GGA-PBEsol predicts that trigonal In2Al2PSb3 [No. 156] (remark: without LO-TO splitting) has a highest phonon wavenumber at q = 0 (without LO–TO splitting) of 403 cm⁻¹.
HSE gives rhombohedral Pd4Ag [No. 166] a calculated band gap Eg of 0.00 eV.
vdW-DF-cx predicts that CsCl-type BaTe (ε_biax = -0.5% in the (001) plane) has a ΔE vs. the undeformed cell of 0.553 meV per atom and a mean in-plane normal stress in the tension-positive convention of -0.483 GPa.
PET-OMat-S (machine-learned potential) predicts that rhombohedral Sn2Si2Ge [No. 160] (-2.4% uniaxial strain parallel to [0001]) has a volume per atom of 26.7 Å^3/atom.
SOGGA gives tetragonal Sn4Pb [No. 87] (remark: without LO-TO splitting) a highest phonon wavenumber at q = 0 (without LO–TO splitting) of 87 cm⁻¹.
HSE predicts that orthorhombic TiNbSi2 [No. 71] (remark: doubtful: it includes the strain energy of another functional's geometry) has an E_f of -0.52 eV per atom.
PBEsol+DMFT predicts that V3CuAg [Cmcm] has a largest lasting magnetic moment of any d shell in the paramagnetic regime of 0.309 Bohr magnetons, a largest equal-time local magnetic moment of any d shell of 1.980 Bohr magnetons and an effective mass enhancement of 1.302.
r²SCAN gives orthorhombic KAu2PSe4 [No. 23] (P = 3 GPa) a calculated band gap Eg of 0.58 eV.
GGA-PBEsol predicts that monoclinic Ba2CuAg3O4 [No. 12] has a harmonic mean of the directional hole effective masses of 0.701 m₀, a G_VRH of 20.74 GPa, a Young's modulus E in the Hill approximation of 56.54 GPa, a highest Gamma-point phonon wavenumber of the calculated cell of 601.4 cm⁻¹, a mixing energy relative to BaCu2O2 and BaAg2O2 in the I41/amd structure of -2.989 meV per atom and a Hill-averaged Poisson ratio of 0.363.
vdW-DF-C09 gives tetragonal MgTi2Sn [No. 123] (at the lattice parameters of MgSc2Sn) (remark: doubtful) a density of states within about 0.2 eV of the Fermi energy of 1.340 states/eV per atom, a Fermi-surface average of vF of 2.305 10⁵ m/s and a maximum spin magnetic moment on a single atom of 0.000 Bohr magnetons.
SevenNet-l3i5 (machine-learned potential) gives hexagonal La2Ni3Si [No. 187] an E_f of -0.54 eV per atom.
SevenNet-l3i5 (machine-learned potential) gives BeHgZn2S4 [R3m] a volume per atom of 20.3 Å^3/atom.
PBEsol+SOC gives cubic TaCo2Al [No. 225] (-1.5% uniaxial strain parallel to [110]) a density of states within about 0.2 eV of the Fermi energy of 0.487 states/eV per atom, a maximum spin magnetic moment on a single atom of 0.957 Bohr magnetons and a maximum on-site orbital magnetic moment (absolute value) of 0.053 Bohr magnetons. Experimentally, unstrained TaCo2Al (Fm-3m) has an ordered moment of 0.75 μB (for Co).
r²SCAN predicts that B2 YCd has a density of states within about 0.2 eV of the Fermi energy of 0.862 states/eV per atom, a Fermi-surface average of vF of 4.201 10⁵ m/s, a direction-averaged Drude plasma frequency of 4.386 eV and a direction-averaged ρλ of 12.84 10⁻¹⁶ Ω m².
r²SCAN gives Rb2AlH5 [P4/mmm] (on the lattice of Cs2AlH5) a static εr of 28.3.
evGW0@r2SCAN predicts that scheelite-type SrMoO4 has a calculated band gap Eg of 6.41 eV.
GGA-PBEsol gives rhombohedral In3GaSe6 [No. 146] a wavenumber of the lowest-lying optical phonon at the Brillouin zone centre (negative if imaginary) of 45.47 cm⁻¹.
PET-OMat-S (machine-learned potential) gives rhombohedral BaPt3 [No. 166] an E_f of -0.62 eV per atom.
CAM-B3LYP predicts that AgIn2PSe2 [I-4m2] (-0.5% biaxial strain in the (001) plane) has a calculated band gap Eg of 3.53 eV.
optB86b-vdW gives tetragonal Nb2Ni3RhAl6 [No. 107] (P = 5 GPa) a density of states within about 0.4 eV of the Fermi energy of 0.464 states/eV per atom.
HSE06+D3 predicts that hexagonal LuHBr2 [No. 194] has a volume per atom of 21.5 Å^3/atom.
HSE predicts that tetragonal La2Y2Pt2O [No. 139] (remark: doubtful: the average over energy may be far from the value at the Fermi level itself, and can even change the other way) has a density of states within about 0.2 eV of the Fermi energy of 0.553 states/eV per atom.
r²SCAN gives monoclinic Cu2CdGeSSe3 [No. 8] (P = 1 GPa) a cell length a of 8.018 angstrom, a unit cell dimension b of 8.040 angstrom, a c-axis lattice parameter of 6.725 angstrom, a density of 5.510 g/cm^3, an average nearest-neighbour interatomic distance of 2.345 angstrom and a shortest S nearest-neighbour distance of 2.256 angstrom.
AM05 predicts that orthorhombic La2ZnHg5Si2 [No. 38] (remark: doubtful: it includes the strain energy of another functional's geometry) has a mixing energy relative to LaZn3Si and LaHg3Si in the I4mm structure of -6.510 meV per atom.